DFT results

α-SnS [Pnma] by r²SCAN+D3 => calculated energy band gap 1.01 eV; vs experimental value: band gap = 1.09 eV (orthorhombic (GeS-type, Pnma), single crystal, 300 K, optical absorption)